SevenNet-l3i5 (machine-learned potential) run on ZnTlAlSeTe3 [P1] (remark: without LO-TO splitting) finished: highest optical phonon frequency at Γ = 329 cm⁻¹
HSE06 hybrid DFT run on NiCuAs₂ [P-3m1] (remark: without LO-TO splitting) finished: highest optical phonon frequency at Γ = 258 cm⁻¹
MACE-MPA-0 (machine-learned potential) run on LiRh [P-6m2] (remark: without LO-TO splitting) finished: highest optical phonon frequency at Γ = 399 cm⁻¹
rVV10 run on Ni₅SbTe₂ [I4/mmm], at 4 gigapascals (remark: without LO-TO splitting) finished: highest optical phonon frequency at Γ = 255 cm⁻¹
DFT (PBEsol) run on SrSnPbTe3 [Imm2], on the lattice of CaSnPbTe3 (remark: without LO-TO splitting) finished: highest optical phonon frequency at Γ = 164 cm⁻¹
r2SCAN meta-GGA run on CuIn₄AlS₈ [P-42m], keeping the CuIn₄AlSe₈ lattice (remark: without LO-TO splitting) finished: highest optical phonon frequency at Γ = 407 cm⁻¹
DFT (PBEsol) run on TiGeO4 [I-4m2], on the lattice of TiSnO4 (remark: without LO-TO splitting) finished: highest optical phonon frequency at Γ = 605 cm⁻¹
PET-OMAD-S (machine-learned potential) run on AgZnGaS₃ [Cm] (remark: without LO-TO splitting) finished: highest optical phonon frequency at Γ = 377 cm⁻¹
DFT (PBEsol) run on CsIO₃ [R3m] (remark: without LO-TO splitting) finished: highest optical phonon frequency at Γ = 725 cm⁻¹
r2SCAN meta-GGA run on VFeF₆ [R-3], (0001) in-plane biaxial strain of +1% (remark: without LO-TO splitting) finished: highest optical phonon frequency at Γ = 552 cm⁻¹
DFT-LDA run on NbMn [Pm-3m] (remark: without LO-TO splitting) finished: highest optical phonon frequency at Γ = 236 cm⁻¹
r2SCAN meta-GGA run on In₄Al₂P₃Sb₃ [P3m1], [11-20] axis strained uniaxially by +0.8% (remark: without LO-TO splitting) finished: highest optical phonon frequency at Γ = 425 cm⁻¹
r2SCAN meta-GGA run on CrFe₄Pt [F-43m] (remark: without LO-TO splitting) finished: highest optical phonon frequency at Γ = 420 cm⁻¹
PET-OMAD-S+D3(BJ) (machine-learned potential) run on W₂Mo₂S₇Se [P3m1], (0001) in-plane biaxial strain of -0.75% (remark: without LO-TO splitting) finished: highest optical phonon frequency at Γ = 471 cm⁻¹
rVV10 run on Hf₃S₅Te [P31m] (remark: without LO-TO splitting) finished: highest optical phonon frequency at Γ = 305 cm⁻¹
DFT-LDA run on CS₂ [Cmce], at 3 gigapascals (remark: without LO-TO splitting) finished: highest optical phonon frequency at Γ = 1545 cm⁻¹ [observed: CS2 (Cmce) at ambient pressure: highest zone-centre phonon 1530 cm⁻¹ (ATR infrared)]
r2SCAN meta-GGA run on CaAlGa₃O₇ [P1], [010] axis strained uniaxially by +1% (remark: without LO-TO splitting) finished: highest optical phonon frequency at Γ = 878 cm⁻¹
HSE06+D3 run on Hf₂TiS₆ [P-3m1], (0001) in-plane biaxial strain of +1% (remark: without LO-TO splitting) finished: highest optical phonon frequency at Γ = 365 cm⁻¹
DFT (PBEsol) run on TiPSe [Immm], on the lattice of ZrPSe (remark: without LO-TO splitting) finished: highest optical phonon frequency at Γ = 275 cm⁻¹
PET-MAD-S 1.6+D3(BJ) (machine-learned potential) run on Rb₄SSe [P4/mmm], (001) in-plane biaxial strain of -0.5% (remark: without LO-TO splitting) finished: highest optical phonon frequency at Γ = 169 cm⁻¹
PET-MAD-S 1.6+D3(BJ) (machine-learned potential) run on NaHgSbS4 [I-4] (remark: without LO-TO splitting) finished: highest optical phonon frequency at Γ = 378 cm⁻¹
DFT (PBEsol) run on PbZnSeTe [P3m1] (remark: without LO-TO splitting) finished: highest optical phonon frequency at Γ = 196 cm⁻¹
DFT (PBEsol) run on Cu₂GaGe₃ [P-4m2] (remark: without LO-TO splitting) finished: highest optical phonon frequency at Γ = 214 cm⁻¹
DFT (PBEsol) run on BaZnAgSnGe [Imm2] (remark: without LO-TO splitting) finished: highest optical phonon frequency at Γ = 182 cm⁻¹
r2SCAN meta-GGA run on SnGe₄Pb [Imm2], at 3 gigapascals (remark: without LO-TO splitting) finished: highest optical phonon frequency at Γ = 269 cm⁻¹
r2SCAN meta-GGA run on fluorite-type PtGa₂ [Fm-3m], [001] axis strained uniaxially by +1% (remark: without LO-TO splitting) finished: highest optical phonon frequency at Γ = 169 cm⁻¹
r2SCAN meta-GGA run on γ-TiCu [P4/nmm], +3% shear strain between [100] and [001] (remark: without LO-TO splitting) finished: highest optical phonon frequency at Γ = 314 cm⁻¹
PET-OMAD-S (machine-learned potential) run on Al₂B₃P₄As [R3m] (remark: without LO-TO splitting) finished: highest optical phonon frequency at Γ = 749 cm⁻¹
DFT (PBEsol) run on monoclinic Ba₂BiTaO₆ (remark: without LO-TO splitting) finished: highest optical phonon frequency at Γ = 759 cm⁻¹
r2SCAN meta-GGA run on In2HfO5 [Cmcm] (remark: without LO-TO splitting) finished: highest optical phonon frequency at Γ = 758 cm⁻¹
r2SCAN meta-GGA run on BeCd₂STe₂ [P6₃mc] (remark: without LO-TO splitting) finished: highest optical phonon frequency at Γ = 584 cm⁻¹
r2SCAN meta-GGA run on Cu₂O [Fm-3m] (remark: without LO-TO splitting) finished: highest optical phonon frequency at Γ = 85 cm⁻¹ [observed: Cu2O (Pn-3m): highest zone-centre phonon 79 meV (Γ4- (Γ15-) mode)]